Simulation summary

Compound  Symmetry  Case  Theory  Remark  Result  observed
InGaAsSb  Cm  -  GGA-PBEsol  -  V/N 28.7 A^3/atom  -
CrNbN2  R-3m  -  HSE  -  maximum site-projected spin moment 2.289 μ_B  -
In3GaP4  Cm  -  GGA-PBE  -  minimum distance from P to its nearest neighbors 2.418 Å; maximum first-shell bond length around phosphorus 2.601 Å  -
NaAgCr3O7  Fmmm  -  PBE+U  -  maximum site-projected spin moment 2.620 μ_B  -
Ge4SnSiN8  R3m  -  PW91  -  conduction-band effective mass 0.51 mₑ  -
delta-molybdenum mononitride  P6_3mc  -  PET-OMAD-S (machine-learned potential)  doubtful: it includes the strain energy of another functional's geometry  E_form -0.63 eV/atom  MoN (phase not stated): formation enthalpy -70 kJ/mol
AsI3  P63  on the lattice of PI3  LDA  -  lowest q = 0 optical phonon frequency ν_opt (minus sign if imaginary) 41.15 1/cm  -
CrTi2HfN4  Pmmm  -1% (001) biaxial strain  rVV10  -  calculated electronic band gap 0.00 eV  -
SnPtS3Se  -  2D slab, uniaxial strain of +1.5% parallel to the shortest primitive vector  GGA-PBEsol  doubtful  conduction band minimum below the vacuum level 5.05 eV  -
ZrTi3MoN5  R3m  -2.4% (0001) biaxial strain  PET-OMat-S (machine-learned potential)  -  energy difference ΔE with respect to the unstrained lattice 13.49 meV/atom; direction-averaged in-plane stress σip (positive for tension) -9.064 GPa  -
LaSi2NbO8  I-4m2  -  HSE  -  calculated direct band gap 3.835 eV  -
In2GaP3  P3m1  +1% (0001) biaxial strain  HSE06@PBE  -  calculated electronic band gap 1.02 eV  -
CaLaVO4  Aem2  -  PBE+U  -  lattice constant a 5.692 Å; b lattice parameter 5.489 Å; c 12.11 Å  -
TiW2NbC4  Pmm2  10 GPa  SevenNet-l3i5 (machine-learned potential)  -  V/N 10.3 A^3/atom  -
RbOs2S6  Fd-3m  -  GGA-PBEsol  -  mean density of states in a window of roughly ±0.4 eV centred on EF 0.901 states/eV per atom  -
TiSnSi2O8  Immm  -  GGA-PBEsol  -  harmonic mean of the directional hole effective masses 1.597 mₑ  -
indium(II) telluride  P6_3/mmc  -  PBEsol+D3(BJ)  doubtful: the gap is so narrow that the bands may be crossed or inverted  calculated direct band gap 0.413 eV  InTe (P63/mmc): band gap 1.8 eV (film, 2 layers, scanning tunnelling spectroscopy)
SnZnTe2  I4/mcm  -  SCAN  doubtful: it includes the strain energy of another functional's geometry  E_form 0.20 eV/atom  -
In6TeSe2S3  Cm  -2.4% uniaxial deformation along [100]  LDA  doubtful: the gap is so narrow that the bands may be inverted  harmonic mean of the directional hole effective masses 0.114 mₑ  -
GaAlAsSb  Pmm2  -  GGA-PBEsol  -  density 4.735 g/cm3; nearest-neighbor distance averaged over all atoms 2.524 Å; lattice constant a 4.174 Å; b lattice parameter 4.175 Å; c 5.905 Å; ⟨dNN⟩ (As site, 4-fold coordination) 2.496 Å  -
InGaPAs  Pm  +1.5% (100) biaxial strain  HSE06@PBE  -  calculated electronic band gap 0.81 eV  -
HfV4C3  P6_3/mmc  5 GPa  PET-MAD-S 1.6 (machine-learned potential)  -  V/N 10.9 A^3/atom  -
Pb2SnTiO6  Pmm2  -  GGA-PBEsol  doubtful: it includes the strain energy of another functional's geometry  E_form -1.87 eV/atom  -
SiGe2Sb4  P21/m  -  GGA-PBEsol  -  mean density of states in a window of roughly ±0.4 eV centred on EF 0.352 states/eV per atom  -
CuPt-ordered Ga2PAs  -  -  PET-OMat-S+D3(BJ) (machine-learned potential)  -  E_form -0.34 eV/atom  -
Zn2SSe  P3m1  +2% (0001) biaxial strain  r²SCAN  -  energy difference ΔE with respect to the unstrained lattice 7.292 meV/atom; direction-averaged in-plane stress σip (positive for tension) 2.649 GPa  -
Mo2GeSi3  Amm2  +1.6% uniaxial strain along [100], other dimensions held  GGA-PBE  -  mean density of states in a window of roughly ±0.2 eV centred on EF 0.091 states/eV per atom  -
bcc gold  -  -  EAM (force field)  -  V/N 17.3 A^3/atom  Au (Fm-3m): volume 16.96 Å³/atom (diffraction)
Ti2CoCuSn2  P3m1  -  PET-OMat-S (machine-learned potential)  -  lowest q = 0 optical phonon frequency ν_opt (minus sign if imaginary) 93.70 1/cm  -
copper dichloride  -  2D slab  r²SCAN  -  maximum site-projected spin moment 0.545 μ_B  -
Ru2Si  Pnma  -1% biaxial strain in the (100) plane  r²SCAN  -  V/N 12.9 A^3/atom  -
AuCNS  P6_3mc  -  r²SCAN  -  V/N 21.1 A^3/atom  -